Relaxed structures from a DFT study of Mn on Nb's site in LiNbO3 (R3c)

They can include metastable forms and reference structures, such as a clean host or a free molecule. Learned potentials proposed many of the starting structures, and made any amorphous part.

A periodic cell (Li16MnNb15O48, charge +2, net moment 2 μB), relaxed in DD-RSH-CAM with forces of up to 0.21 eV/Å left:
80
Lattice="-5.1376 -8.8986 0 -10.2753 0 0 -5.1376 -2.9662 -9.2559" pbc="T T T"
Li -7.744 -7.416 -9.251
Li -10.251 -2.995 -9.251
Nb -10.28 -5.931 -8.569
Nb -17.998 -10.39 -8.531
Nb -12.836 -10.379 -8.541
Nb -15.413 -5.92 -8.536
O -14.446 -10.651 -7.655
O -17.413 -8.865 -7.651
O -14.381 -7.182 -7.653
O -9.233 -7.181 -7.666
O -11.88 -6.223 -7.67
O -9.713 -4.401 -7.674
O -9.401 -10.631 -7.632
O -12.202 -8.918 -7.626
O -6.73 -6.119 -7.63
O -14.785 -4.342 -7.645
O -11.894 -2.77 -7.621
O -6.657 -2.83 -7.637
Li -7.845 -4.448 -7.07
Li -10.201 -8.786 -7.042
Li -12.819 -4.545 -7.006
Li -15.41 -8.901 -6.932
Mn -5.161 -2.965 -6.594
Nb -12.848 -7.432 -6.225
Nb -7.688 -7.41 -6.224
Nb -10.291 -2.95 -6.226
O -10.95 -10.513 -5.385
O -16.025 -10.34 -5.355
O -13.869 -8.713 -5.366
O -16.355 -7.652 -5.353
O -8.265 -5.845 -5.353
O -11.358 -4.243 -5.355
O -5.97 -4.22 -5.397
O -13.89 -3.075 -5.371
O -8.745 -8.662 -5.345
O -11.204 -7.725 -5.349
O -13.401 -5.903 -5.343
O -8.685 -3.241 -5.339
Li -10.288 -5.925 -4.776
Li -7.716 -10.296 -4.556
Li -15.326 -5.957 -4.583
Li -7.779 -1.533 -4.595
Nb -15.408 -8.895 -3.915
Nb -10.24 -8.818 -3.868
Nb -12.784 -4.503 -3.869
Nb -7.797 -4.465 -3.868
O -6.761 -9.153 -3.054
O -4.197 -4.671 -3.1
O -7.081 -2.929 -3.095
O -4.122 -1.299 -3.084
O -11.872 -9.133 -3.049
O -14.811 -7.369 -3.046
O -9.639 -7.363 -2.961
O -11.829 -5.769 -2.96
O -6.708 -5.722 -3.048
O -9.357 -4.667 -2.96
O -12.23 -2.949 -3.037
O -9.244 -1.28 -3.047
Li -5.132 -2.965 -2.36
Li -12.888 -7.455 -2.297
Li -7.639 -7.438 -2.301
Li -10.282 -2.897 -2.288
Nb -5.152 -5.926 -1.61
Nb -7.692 -1.472 -1.612
Nb -2.571 -1.496 -1.605
Nb -10.282 -5.935 -1.513
O -8.297 -8.879 -0.711
O -13.44 -8.848 -0.736
O -6.17 -7.22 -0.739
O -13.822 -6.175 -0.705
O -5.75 -4.409 -0.735
O -3.58 -2.779 -0.731
O -8.716 -2.746 -0.718
O -11.216 -1.727 -0.729
O -6.08 -1.718 -0.731
O -11.288 -7.221 -0.641
O -8.656 -6.166 -0.639
O -10.886 -4.413 -0.647
Li -15.412 -8.919 -0.141
Li -7.695 -4.403 -0.015

A periodic cell (Li16MnNb15O48, charge -2, net moment 4 μB), relaxed in DD-RSH-CAM with forces of up to 0.21 eV/Å left:
80
Lattice="-5.1376 -8.8986 0 -10.2753 0 0 -5.1376 -2.9662 -9.2559" pbc="T T T"
Li -10.313 -11.826 -9.169
Nb -12.887 -10.374 -8.575
Nb -17.995 -10.383 -8.542
Nb -15.408 -5.895 -8.524
Nb -10.275 -5.929 -8.523
O -14.515 -10.592 -7.683
O -9.319 -10.625 -7.655
O -17.367 -8.86 -7.665
O -12.258 -8.846 -7.686
O -14.41 -7.207 -7.655
O -6.762 -6.173 -7.674
O -9.645 -4.417 -7.658
O -11.836 -2.773 -7.669
O -6.791 -2.762 -7.748
O -9.279 -7.229 -7.65
O -11.893 -6.14 -7.647
O -14.857 -4.403 -7.574
Li -15.422 -8.896 -6.979
Li -10.324 -9.009 -6.926
Li -12.899 -4.371 -6.884
Li -7.609 -4.402 -6.925
Mn -5.146 -2.954 -6.31
Nb -12.84 -7.421 -6.23
Nb -7.715 -7.42 -6.222
Nb -10.265 -2.968 -6.223
O -13.854 -8.723 -5.356
O -11.227 -7.677 -5.367
O -8.33 -5.92 -5.352
O -11.22 -4.278 -5.354
O -10.837 -10.356 -5.332
O -16.034 -10.348 -5.34
O -8.675 -8.729 -5.343
O -16.353 -7.641 -5.347
O -13.46 -5.935 -5.323
O -6.218 -4.245 -5.315
O -13.629 -3.255 -5.276
O -8.652 -3.154 -5.341
Li -12.776 -10.404 -4.712
Li -5.15 -5.867 -4.711
Li -12.856 -1.524 -4.683
Li -10.275 -5.938 -4.577
Nb -10.289 -9 -3.964
Nb -12.889 -4.352 -3.961
Nb -7.601 -4.431 -3.968
Nb -15.405 -8.9 -3.906
O -9.685 -7.439 -3.076
O -11.792 -5.733 -3.063
O -9.294 -4.701 -3.07
O -11.909 -9.156 -3.036
O -6.749 -9.116 -3.028
O -14.779 -7.395 -3.022
O -6.673 -5.754 -3.026
O -4.185 -4.675 -3.005
O -12.189 -2.922 -2.972
O -7.09 -2.934 -2.988
O -9.279 -1.298 -3.017
O -4.117 -1.329 -3.017
Li -12.786 -7.363 -2.364
Li -7.772 -7.394 -2.353
Li -10.244 -3.026 -2.353
Li -5.136 -2.973 -2.321
Nb -10.307 -5.907 -1.694
Nb -5.143 -5.929 -1.603
Nb -7.71 -1.471 -1.598
Nb -2.559 -1.487 -1.596
O -8.352 -8.866 -0.755
O -11.31 -7.204 -0.755
O -8.669 -6.18 -0.782
O -13.47 -8.869 -0.704
O -6.143 -7.215 -0.727
O -13.803 -6.156 -0.703
O -10.864 -4.404 -0.729
O -5.753 -4.411 -0.711
O -8.714 -2.753 -0.694
O -3.57 -2.772 -0.706
O -11.226 -1.685 -0.676
O -6.09 -1.705 -0.706
Li -10.306 -8.846 -0.044
Li -12.81 -4.457 -0.029
Li -7.749 -4.486 -0.044
